CdZnAsI (space group R3m) was studied in PBE+D3(BJ) (remark: without LO-TO splitting), where its highest optical phonon frequency at Γ equals 257 1/cm.
PdPt₃Si₄ (space group Pm) was studied in MACE-MPA-0 (machine-learned potential) (remark: without LO-TO splitting), where its highest optical phonon frequency at Γ equals 362 1/cm.
rocksalt CuCl was studied in PBEsol (remark: without LO-TO splitting), where its highest optical phonon frequency at Γ equals 52 1/cm. Experimentally, CuCl (F-43m) has a highest zone-centre phonon of 166 cm⁻¹ (4.2 K, inelastic neutron scattering).
Within PBE+D4, Al₃P₂As (space group Imm2) (remark: without LO-TO splitting) is found to have a highest optical phonon frequency at Γ of 443 1/cm.
tetragonal WSi₂ (uniaxial ε_[001] = -3.6%, ε_⊥ = 0) was studied in PBE (remark: without LO-TO splitting), where its highest optical phonon frequency at Γ equals 494 1/cm. As measured, WSi2 (I4/mmm) has a highest zone-centre phonon of 450 cm⁻¹ (film, Raman scattering).
alpha-PbO2-type TiO₂ (ε_[001] = -1%, uniaxial) was studied in SevenNet-l3i5+D3(BJ) (machine-learned potential) (remark: without LO-TO splitting), where its highest optical phonon frequency at Γ equals 792 1/cm. In experiments on unstrained TiO2 (rutile, P42/mnm), the highest zone-centre phonon is 826 cm⁻¹ (Raman-active B2g mode).
AlB2-type Ni₂Th was studied in PBEsol (remark: without LO-TO splitting), where its highest optical phonon frequency at Γ equals 243 1/cm.
Within SevenNet-l3i5 (machine-learned potential), RbCs₂Br₃ (space group I4/mmm) (remark: without LO-TO splitting) is found to have a highest optical phonon frequency at Γ of 77 1/cm.
NbHf₃O₈ (space group I4̄2m) was studied in SevenNet-l3i5 (machine-learned potential) (remark: without LO-TO splitting), where its highest optical phonon frequency at Γ equals 678 1/cm.
wurtzite InAs was studied in r2SCAN+rVV10 (remark: without LO-TO splitting), where its highest optical phonon frequency at Γ equals 215 1/cm. When InAs (P63mc) is measured, the highest zone-centre phonon is 217.2 cm⁻¹ (nanostructure, 78 K, Raman scattering).
brucite-type H₂CdO₂ (ε_[0001] = -1.5%, uniaxial) was studied in LDA (remark: without LO-TO splitting), where its highest optical phonon frequency at Γ equals 3545 1/cm. As measured, unstrained H2CdO2 (P-3m1) has a highest zone-centre phonon of 3607 cm⁻¹ (powder, infrared absorption).
Within r2SCAN+D3(BJ), PdCs₂I₆ (space group Fm3̄m) (remark: without LO-TO splitting) is found to have a highest optical phonon frequency at Γ of 198 1/cm.